Calculated properties

Q: What does PET-MAD-S 1.6 (machine-learned potential) give for BIn₃P₄ [R3m]?
A: The modulus of rigidity (Hill average) is 29.87 GPa, the E_VRH is 79.30 GPa, the single-crystal elastic constant C11 is 106.3 GPa, the single-crystal elastic constant C12 is 62.96 GPa, the single-crystal elastic constant C13 is 45.93 GPa and the single-crystal elastic constant C33 is 175.1 GPa.

Task: estimate the GAM result for ordered HgS₀.₂₅Te₀.₇₅ [P3m1].
Answer: modulus of rigidity (Hill average) 9.64 GPa, E_VRH 26.01 GPa, single-crystal elastic constant C11 40.17 GPa, single-crystal elastic constant C12 26.45 GPa, single-crystal elastic constant C13 17.34 GPa and single-crystal elastic constant C33 54.73 GPa

Q: What does PET-OMat-S (machine-learned potential) give for Ge₂NSc₄ [I4/mmm]?
A: The modulus of rigidity (Hill average) is 57.28 GPa, the E_VRH is 143.0 GPa, the single-crystal elastic constant C11 is 204.0 GPa, the single-crystal elastic constant C12 is 33.25 GPa, the single-crystal elastic constant C13 is 49.29 GPa and the single-crystal elastic constant C33 is 180.1 GPa.

Task: estimate the PET-MAD-S 1.6 (machine-learned potential) result for Fr2PdF6 [Fm-3m].
Answer: modulus of rigidity (Hill average) 17.47 GPa, E_VRH 44.82 GPa, single-crystal elastic constant C11 50.76 GPa, single-crystal elastic constant C12 26.19 GPa, single-crystal elastic constant C44 22.12 GPa and Poisson's ratio (Hill) 0.283

Task: estimate the PBEsol result for SbNO [I212121].
Answer: modulus of rigidity (Hill average) 9.97 GPa, E_VRH 25.81 GPa, Poisson's ratio (Hill) 0.294, speed of sound (longitudinal, polycrystalline) 2.849 km s⁻¹ and transverse acoustic velocity v_T in polycrystalline form 1.540 km s⁻¹

Q: What does r2SCAN give for ordered In₁.₅Ga₁.₅NAs₂ [P3m1]?
A: The modulus of rigidity (Hill average) is 40.41 GPa, the E_VRH is 103.8 GPa, the single-crystal elastic constant C11 is 136.8 GPa, the single-crystal elastic constant C12 is 52.02 GPa, the single-crystal elastic constant C13 is 46.61 GPa and the single-crystal elastic constant C33 is 160.6 GPa.

Q: What does PET-OMAD-S (machine-learned potential) give for ordered Cd₀.₇₅Mg₀.₂₅Se₀.₆₂₅Te₀.₃₇₅ [P3m1]?
A: The modulus of rigidity (Hill average) is 13.38 GPa, the E_VRH is 36.45 GPa, the single-crystal elastic constant C11 is 62.18 GPa, the single-crystal elastic constant C12 is 37.13 GPa, the single-crystal elastic constant C13 is 31.71 GPa and the single-crystal elastic constant C33 is 72.25 GPa.

Task: estimate the MACE-MPA-0 (machine-learned potential) result for Lu2ScAlO6 [C2/m].
Answer: modulus of rigidity (Hill average) 38.36 GPa, E_VRH 107.0 GPa, Poisson's ratio (Hill) 0.395, speed of sound (longitudinal, polycrystalline) 5.389 km s⁻¹, transverse acoustic velocity v_T in polycrystalline form 2.244 km s⁻¹ and Debye temperature from elastic constants 336.9 K

Q: What does r2SCAN give for 3R-AgO₂Sc?
A: The modulus of rigidity (Hill average) is 39.60 GPa, the E_VRH is 108.3 GPa, the single-crystal elastic constant C11 is 215.6 GPa, the single-crystal elastic constant C12 is 68.69 GPa and the single-crystal elastic constant C13 is 83.92 GPa.

Q: What does PET-OMat-S (machine-learned potential) give for HgSc₄Zr [P4/mmm]?
A: The modulus of rigidity (Hill average) is 26.10 GPa, the E_VRH is 68.77 GPa, the single-crystal elastic constant C11 is 97.87 GPa, the single-crystal elastic constant C12 is 31.65 GPa, the single-crystal elastic constant C13 is 56.43 GPa and the single-crystal elastic constant C33 is 80.70 GPa.

Task: estimate the PBEsol result for GeO₄V [Pmmn].
Answer: modulus of rigidity (Hill average) 119.8 GPa, E_VRH 307.7 GPa, maximum phonon frequency at Γ (simulation cell) 767.1 cm⁻¹, largest on-site spin moment 0.854 μ_B, energy relative to the I41md ordering 0.688 meV atom⁻¹ and Poisson's ratio (Hill) 0.284

Q: What does PET-OMat-S+D3(BJ) (machine-learned potential) give for F₄Si [I4̄3m]?
A: The modulus of rigidity (Hill average) is 5.60 GPa, the E_VRH is 14.34 GPa, the single-crystal elastic constant C11 is 14.76 GPa, the single-crystal elastic constant C12 is 8.91 GPa, the single-crystal elastic constant C44 is 8.64 GPa and the Poisson's ratio (Hill) is 0.280.

Task: estimate the SevenNet-0 (machine-learned potential) result for Ag₂InSbSe₄ [Cmme].
Answer: modulus of rigidity (Hill average) 15.54 GPa, E_VRH 42.58 GPa, maximum phonon frequency at Γ (simulation cell) 157.8 cm⁻¹, energy relative to the I4̄m2 ordering 2.618 meV atom⁻¹, Poisson's ratio (Hill) 0.370 and speed of sound (longitudinal, polycrystalline) 3.360 km s⁻¹

Task: estimate the SevenNet-l3i5 (machine-learned potential) result for Ni2GaSnAl [P21/m].
Answer: modulus of rigidity (Hill average) 31.32 GPa, E_VRH 86.27 GPa, maximum phonon frequency at Γ (simulation cell) 290.0 cm⁻¹, energy relative to the P2/m ordering 0.071 meV atom⁻¹, Poisson's ratio (Hill) 0.377 and speed of sound (longitudinal, polycrystalline) 4.699 km s⁻¹

Q: What does SevenNet-0 (machine-learned potential) give for F₆PbSr [R3̄]?
A: The modulus of rigidity (Hill average) is 17.48 GPa, the E_VRH is 42.59 GPa, the single-crystal elastic constant C11 is 43.87 GPa, the single-crystal elastic constant C12 is 6.83 GPa, the single-crystal elastic constant C13 is 21.90 GPa and the single-crystal elastic constant C33 is 41.17 GPa.

Q: What does SevenNet-l3i5 (machine-learned potential) give for IrFeBi2O8 [Cmmm]?
A: The modulus of rigidity (Hill average) is 51.72 GPa, the E_VRH is 137.2 GPa, the Poisson's ratio (Hill) is 0.326, the speed of sound (longitudinal, polycrystalline) is 4.957 km s⁻¹, the transverse acoustic velocity v_T in polycrystalline form is 2.518 km s⁻¹ and the Debye temperature from elastic constants is 353.1 K.

Q: What does r2SCAN give for ordered In₀.₇₅Al₀.₂₅P₀.₇₅As₀.₂₅ [Pmm2]?
A: The modulus of rigidity (Hill average) is 36.79 GPa, the E_VRH is 94.10 GPa, the Poisson's ratio (Hill) is 0.279, the Vickers hardness predicted by an empirical model is 5.555 GPa and the speed of sound (longitudinal, polycrystalline) is 5.169 km s⁻¹.

Q: What does rev-vdW-DF2 give for BS [Fmm2] (keeping the BSe lattice)?
A: The modulus of rigidity (Hill average) is 27.02 GPa, the E_VRH is 56.65 GPa and the Poisson's ratio (Hill) is 0.048.

Q: What does r²SCAN+rVV10 give for SiTe [Cmc2₁] (relaxed from P21)?
A: The modulus of rigidity (Hill average) is 18.37 GPa, the E_VRH is 45.30 GPa, the E − E(Cmc21) is -0.060 meV atom⁻¹ and the Poisson's ratio (Hill) is 0.233.

Q: What does MACE-MPA-0 (machine-learned potential) give for hexagonal CW [P6̄m2]?
A: The modulus of rigidity (Hill average) is 255.9 GPa, the E_VRH is 655.1 GPa, the single-crystal elastic constant C11 is 833.7 GPa, the single-crystal elastic constant C12 is 306.1 GPa, the single-crystal elastic constant C13 is 313.0 GPa and the single-crystal elastic constant C33 is 942.7 GPa.
Experiment gives it a shear modulus of 270 GPa (298 K), a Young's modulus of 710 GPa, a C11 of 720 GPa (single crystal), a C12 of 254 GPa (single crystal, ultrasonic pulse-echo), a C13 of 267 GPa (single crystal) and a C33 of 972 GPa (single crystal, ultrasonic pulse-echo).

Task: estimate the PBEsol result for chalcopyrite CuGaS₂.
Answer: modulus of rigidity (Hill average) 38.01 GPa, E_VRH 99.61 GPa, single-crystal elastic constant C11 118.3 GPa, single-crystal elastic constant C12 71.37 GPa, single-crystal elastic constant C13 72.10 GPa and single-crystal elastic constant C33 119.4 GPa

Task: estimate the EAM (force field) result for CuFe [P4/mmm].
Answer: modulus of rigidity (Hill average) 34.11 GPa, E_VRH 93.63 GPa, single-crystal elastic constant C11 211.2 GPa, single-crystal elastic constant C12 44.68 GPa, single-crystal elastic constant C13 110.8 GPa and single-crystal elastic constant C33 145.8 GPa

Q: What does PET-MAD-S 1.6 (machine-learned potential) give for N₂Na₂Ti [P3̄m1]?
A: The modulus of rigidity (Hill average) is 40.24 GPa, the E_VRH is 96.83 GPa, the single-crystal elastic constant C11 is 164.3 GPa, the single-crystal elastic constant C12 is 31.31 GPa, the single-crystal elastic constant C13 is 2.36 GPa and the single-crystal elastic constant C33 is 107.3 GPa.

Task: estimate the optPBE-vdW result for Al₂GaSb₃ [P3m1].
Answer: modulus of rigidity (Hill average) 27.95 GPa, E_VRH 69.91 GPa, single-crystal elastic constant C11 88.27 GPa, single-crystal elastic constant C12 30.87 GPa and single-crystal elastic constant C13 19.77 GPa

Task: estimate the PET-OMat-S (machine-learned potential) result for ordered Hg₀.₅Mg₀.₅Se₀.₅Te₀.₅ [P4̄m2].
Answer: modulus of rigidity (Hill average) 14.31 GPa, E_VRH 38.20 GPa, single-crystal elastic constant C11 64.34 GPa, single-crystal elastic constant C12 22.18 GPa, single-crystal elastic constant C13 31.99 GPa and single-crystal elastic constant C33 46.88 GPa

Q: What does r2SCAN give for Br₂Cl₄CsPtRb [I4̄m2]?
A: The modulus of rigidity (Hill average) is 7.51 GPa, the E_VRH is 18.90 GPa, the single-crystal elastic constant C11 is 24.04 GPa, the single-crystal elastic constant C12 is 6.36 GPa and the single-crystal elastic constant C13 is 9.59 GPa.

Task: estimate the EAM (force field) result for MoTa₇ [P4/mmm].
Answer: modulus of rigidity (Hill average) 71.41 GPa, E_VRH 191.2 GPa, single-crystal elastic constant C11 304.0 GPa, single-crystal elastic constant C12 126.6 GPa, single-crystal elastic constant C13 163.4 GPa and single-crystal elastic constant C33 265.9 GPa

Q: What does PET-OMat-S (machine-learned potential) give for GeMg₃S₂Se₂ [Cmmm]?
A: The modulus of rigidity (Hill average) is 41.97 GPa, the E_VRH is 103.7 GPa, the Poisson's ratio (Hill) is 0.235, the speed of sound (longitudinal, polycrystalline) is 5.652 km s⁻¹, the transverse acoustic velocity v_T in polycrystalline form is 3.325 km s⁻¹ and the Debye temperature from elastic constants is 403.5 K.

Task: estimate the MACE-MPA-0 (machine-learned potential) result for LuOSe₂Te [P4/nmm].
Answer: modulus of rigidity (Hill average) 18.00 GPa, E_VRH 47.32 GPa, single-crystal elastic constant C11 113.5 GPa, single-crystal elastic constant C12 59.72 GPa, single-crystal elastic constant C13 24.90 GPa and single-crystal elastic constant C33 32.82 GPa

Q: What does r2SCAN give for BaBiO₆Sb [P312]?
A: The modulus of rigidity (Hill average) is 37.17 GPa, the E_VRH is 97.59 GPa, the single-crystal elastic constant C11 is 186.3 GPa, the single-crystal elastic constant C12 is 95.83 GPa and the single-crystal elastic constant C13 is 48.24 GPa.

Task: estimate the PBEsol result for Cr2FeNi3 [P4/mmm].
Answer: modulus of rigidity (Hill average) 117.0 GPa, E_VRH 302.7 GPa, single-crystal elastic constant C11 486.2 GPa, single-crystal elastic constant C12 52.75 GPa, single-crystal elastic constant C13 185.6 GPa and single-crystal elastic constant C33 376.1 GPa

Task: estimate the MACE-MPA-0 (machine-learned potential) result for V7Rh [I4/mmm].
Answer: modulus of rigidity (Hill average) 58.74 GPa, E_VRH 160.9 GPa, single-crystal elastic constant C11 275.6 GPa, single-crystal elastic constant C12 189.8 GPa, single-crystal elastic constant C13 154.2 GPa and single-crystal elastic constant C33 310.6 GPa